Q: What does r2SCAN meta-GGA give for Ba2AgBi (space group Fm-3m, No. 225)?
A: The heat of formation is -0.8 eV atom⁻¹.

Q: What does r2SCAN meta-GGA give for spinel CdAl2Se4?
A: The total magnetic moment per atom is 0.0 μ_B/atom.

In the lab, BaF2 (Fm-3m) shows a band gap of 10.5 eV.
Q: What does HSE06 hybrid DFT give for BaF2 (space group P2_1/m, No. 11)?
A: The calculated band gap Eg is 7.9 eV.

Q: What does r²SCAN+rVV10 give for CsEuI2Br (space group P4/mbm) (remark: the magnetic order is undecided)?
A: The maximum local moment m_max is 6.89 μB, the magnetization is 0.35 T and the energy gain of the FM state over the most stable alternative spin configuration is 0.0 meV per magnetic atom.

As measured, AuBr (phase not stated) has a density of 7.9 g/cm³ and a cohesive energy of 494 kJ/mol (heats of formation).
Task: estimate the r²SCAN+rVV10 result for AuBr (space group P4_2/ncm, No. 138).
Answer: density 8.45 g/cc, decomposition energy (negative if stable) 8 meV/atom and cohesive energy Ec 2.75 eV atom⁻¹

Q: What does r2SCAN meta-GGA give for Mg2Ir3Ga (space group P-3m1, No. 164)?
A: The total magnetic moment per atom is 0.0 μ_B/atom.

Q: What does r2SCAN meta-GGA give for SrLaTiO4 (space group I4mm, No. 107)?
A: The density is 5.83 g/cc, the decomposition energy (negative if stable) is 31 meV/atom, the cohesive energy Ec is 6.48 eV atom⁻¹ and the D(EF) is 0.27 per eV per atom.

Task: estimate the r²SCAN+U result for Ca7Fe2O10 (space group P-3m1, No. 164).
Answer: atomic volume 13 Å³/atom

Q: What does r2SCAN meta-GGA give for LiMn6ZnC2 (space group Imm2, No. 44)?
A: The density is 5.51 g/cc, the cohesive energy Ec is 3.82 eV atom⁻¹ and the D(EF) is 0.531 per eV per atom.

Task: estimate the r2SCAN meta-GGA result for KCaRu4As4 (space group P4/mmm).
Answer: shear modulus 41 GPa and Young's modulus of elasticity 101 GPa

Q: What does r2SCAN meta-GGA give for monoclinic CaSi2O5?
A: The shear modulus is 76.7 GPa and the Young's modulus of elasticity is 202 GPa.

Task: estimate the HSE06 hybrid DFT result for Pb2ZnF6 (space group C2/c, No. 15).
Answer: heat of formation -2.4 eV atom⁻¹

Task: estimate the r2SCAN meta-GGA result for RbPF6 (space group R-3, No. 148).
Answer: atomic volume 14 Å³/atom

In experiments on Sr2MnMoO6 (P21/c), the ordered moment is 4.17 μB (for Mn, 1.8 K, neutron powder diffraction).
Q: What does r2SCAN meta-GGA give for Sr2MnMoO6 (space group R-3, No. 148)?
A: The maximum local moment m_max is 4.01 μB, the magnetization is 0.00 T and the energy gain of the FM state over the most stable alternative spin configuration is -38 meV per magnetic atom.

Q: What does r²SCAN+rVV10 give for BaCoSi2O6 (space group I4/mmm)?
A: The atomic volume is 14 Å³/atom.

Task: estimate the r²SCAN+rVV10 result for BaPbP2S6 (space group Pc, No. 7).
Answer: total magnetic moment per atom 0.0 μ_B/atom

Q: What does r2SCAN meta-GGA give for LiCuCrO4 (space group I-4, No. 82)?
A: The heat of formation is -1.7 eV atom⁻¹.

Task: estimate the r²SCAN+rVV10 fit to orders, Monte Carlo result for MgMn3Te4 (space group Fdd2, No. 43) (transition: Néel).
Answer: antiferromagnetic ordering temperature T_N by total-energy mapping 278 K

Task: estimate the DFT (PBE) result for CeHfGeH (space group P4/nmm, No. 129).
Answer: maximum local moment m_max 0.38 μB, magnetization 0.00 T, magnitude of the spin polarization at the Fermi level 0.0 % and energy gain of the FM state over the most stable alternative spin configuration -3 meV per magnetic atom

Q: What does r2SCAN meta-GGA give for elpasolite Cs2LiLuCl6?
A: The total magnetic moment per atom is 0.0 μ_B/atom.

Task: estimate the r2SCAN meta-GGA result for TlCr4VS8 (space group C2/m, No. 12).
Answer: density 4.59 g/cc, decomposition energy (negative if stable) 15 meV/atom and cohesive energy Ec 4.20 eV atom⁻¹

Q: What does r2SCAN meta-GGA give for YCrB4 (space group Pbam, No. 55)?
A: The maximum local moment m_max is 1.66 μB, the magnetization is 0.00 T, the magnitude of the spin polarization at the Fermi level is 0.0 % and the energy gain of the FM state over the most stable alternative spin configuration is -224 meV per magnetic atom.

Task: estimate the r²SCAN+rVV10 result for NaTlAg2F6 (space group P2_1/c, No. 14).
Answer: shear modulus 15 GPa and Young's modulus of elasticity 41 GPa

Q: What does r2SCAN meta-GGA give for Na4CuGa5O10 (space group C2/m) (no spin)?
A: The atomic volume is 10 Å³/atom.